First-principles data

Nb₂MoIr intermetallic in Fm-3m was studied in DFT-LDA, where its volume equals 15.6 Å³/atom. 1T-titanium(IV) selenide (+0.75% uniaxial strain along [1-100]) was studied in rev-vdW-DF2, where its volume equals 21.5 Å³/atom. Experiment gives unstrained TiSe2 (P-3m1) a volume of 21.60 Å³/atom (diffraction). the sodium iron phosphide NaFeP in P4/nmm (at 3 GPa) was studied in PBEsol+DMFT, where its calculated band gap equals 0.00 eV. Within r2SCAN+D4+SOC, C₂Sb₂O₆S₂ in C2/c (at 6 GPa) is found to have a volume of 14.5 Å³/atom. Within GGA-PBEsol, MnPd₂ intermetallic in C2/m is found to have a density of states within about 0.2 eV of the Fermi level of 0.518 states/eV per atom and a largest spin moment on one atom of 3.746 μB. Measurements on MnPd2 (orthorhombic, Pnma) find an ordered moment of 4 μB (powder, for Mn, sample with 32 at% Mn, neutron diffraction). Within r²SCAN, Au₈Zn₃ intermetallic in C2/m is found to have a density of states within about 0.4 eV of the Fermi level of 0.248 states/eV per atom, a shear modulus (Hill average) of 29.24 GPa, a Young's modulus (Hill average) of 81.90 GPa, a Poisson's ratio (Hill average) of 0.401, a longitudinal speed of sound in a polycrystal of 3.307 km/s and a transverse speed of sound in a polycrystal of 1.348 km/s. Ti6O in P-31c (+1.2% biaxial strain in the (10-10) plane) was studied in r²SCAN, where its lattice constant c equals 9.576 Å, its density equals 4.662 g/cm³, its mean distance to the nearest neighbour equals 2.097 Å, its shortest distance from Ti to its first shell of neighbours equals 2.092 Å, its longest distance from Ti to its first shell of neighbours equals 2.105 Å and its strain normal to the (10-10) plane equals -1.419 %. When unstrained Ti6O (P-31c) is measured, a = 5.14, c = 9.48 Å (diffraction). the hafnium nickel silicide HfNiSi₃ in Cmmm was studied in GGA-PBEsol, where its formation energy equals -0.62 eV/atom. Cu₃IrCd₈ intermetallic in Pm-3m was studied in optB88-vdW, where its bulk modulus equals 79 GPa. Within r²SCAN, C₂H₈CdN₂O₄Te₂ in P2₁/c (at 8 GPa) is found to have an electron effective mass of 1.14 m_e. Pb4SiGe3 in Pmm2 was studied in DFT-LDA, where its density of states within about 0.2 eV of the Fermi level equals 0.474 states/eV per atom. Within MACE-MPA-0+D3(BJ) (machine-learned potential), NaS2TaO7 in Cmcm (remark: without LO-TO splitting) is found to have a highest zone-center phonon of 999 cm-1. Within HSEsol, Si2HCl5 in P21/c is found to have a calculated smallest direct gap of 5.963 eV and a hole mass (harmonic mean over directions) of 2.832 m_e. Within GGA-PBEsol, aluminium telluride in Imm2 (on the lattice of Ga2Te3) is found to have an elastic Debye temperature of 207.7 K. the scandium thallium carbide ScTl₃C₃ in P6₃/mmc was studied in r²SCAN, where its lowest optical phonon at the zone centre (negative if imaginary) equals -179.5 cm⁻¹. Within HSE, HfW₄Si₃C₈ in P3m1 (+1.5% biaxial strain in the (0001) plane) is found to have a density of states within about 0.4 eV of the Fermi level of 0.329 states/eV per atom. Within r²SCAN, the cobalt nickel arsenide Co₂Ni₉As in P4/mmm (-2.4% biaxial strain in the (001) plane) is found to have a density of states within about 0.4 eV of the Fermi level of 0.936 states/eV per atom, a spin polarisation near the Fermi level of -65.18 % and a largest spin moment on one atom of 2.014 μB. Within rev-vdW-DF2, Hf₂TiS₄Se₂ in P-3m1 is found to have a calculated band gap of 0.00 eV. In₅AlP₂As₄ in P4mm (-1% uniaxial strain along [110]) was studied in GGA-PBEsol, where its mean transverse strain equals 0.245 %. Within GGA-PBEsol, Ta₃Nb₄Fe intermetallic in P4/mmm (spins alternating (100) planes) is found to have a density of states within about 0.4 eV of the Fermi level of 1.099 states/eV per atom and a largest spin moment on one atom of 0.775 μB. Within LDA+U, MnGeO₂ in Cmc2₁ is found to have a magnetic moment of 0.00 μB/atom. ScGaB₂O₆ in R-3 (on the lattice of LuScB2O6) was studied in HSE, where its calculated smallest direct gap equals 5.779 eV and its hole mass (harmonic mean over directions) equals 2.122 m_e. Within GGA-PBEsol, the rubidium mercury titanium sulfide Rb₂Hg₃Ti₂S₈ in P-1 is found to have a lowest optical phonon at the zone centre (negative if imaginary) of 24.15 cm⁻¹, a mean electronic relative permittivity of 6.055 and a long-wavelength refractive index (mean over directions) of 2.461. Co₂Pt₃Ni₂ intermetallic in Cm was studied in GGA-PBEsol, where its calculated band gap equals 0.00 eV.